First-principles data

DFT (PBEsol) gives anti-CdI2-type tantalum hemicarbide (under biaxial strain of -0.5% in the (0001) plane) a V/N of 13.5 Å^3/atom. Measurements on unstrained Ta2C (P-3m1) find a volume of 13.77 Å³/atom (293 K, diffraction).
DFT (PBEsol) gives TaW3Se8 in No. 25 (under biaxial strain of +1.5% in the (010) plane) (remark: doubtful) a mean density of states in a window of roughly ±0.4 eV centred on E_F of 0.252 states/eV per atom.
DFT (PBEsol) gives ordered Cd0.75Hg0.25S in No. 65 a V/N of 20.2 Å^3/atom.
r2SCAN meta-GGA predicts that WGeSi in No. 12 has a mean density of states in a window of roughly ±0.4 eV centred on E_F of 0.153 states/eV per atom.
HSE06+D3(BJ) predicts that cuprite (cuprous oxide) (+1.5% (001) biaxial strain, out-of-plane dimension fixed) has a calculated E_g (direct) of 1.946 eV. Measurements on unstrained Cu2O (Pn-3m) find a band gap of 2.17 eV (300 K, direct).
DFT (PBEsol) gives SrMg2CO in No. 156 (under biaxial strain of -2.4% in the (10-10) plane) a min. optical phonon freq. at Γ (imag. as negative) of 132.3 cm⁻¹.
DFT (PBEsol) predicts that matlockite (PbFCl) in No. 129 (remark: doubtful) has a m_h* (harmonic average over directions) of 0.907 m₀.
MACE-MPA-0 (machine-learned potential) gives LaYRu4As4 in No. 12 a V/N of 18.3 Å^3/atom.
DFT-LDA predicts that Ge2SbGaTe5 in No. 156 (at p = 2 GPa) has a V/N of 26.4 Å^3/atom.
r2SCAN meta-GGA predicts that HfZrSi2 in Cmmm has a mean density of states in a window of roughly ±0.2 eV centred on E_F of 0.420 states/eV per atom and a mean carrier speed at the Fermi energy of 4.676 10⁵ m/s.
PBE+D3(BJ) predicts that WSTe in R3m has a calculated energy gap of 0.52 eV.
DFT (PBEsol) predicts that Nb2O5 (niobium pentoxide) in No. 65 (+1% [001] uniaxial strain) has a V/N of 13.9 Å^3/atom. Experiment gives unstrained Nb2O5 (C2/c) a volume of 11.91 Å³/atom (diffraction).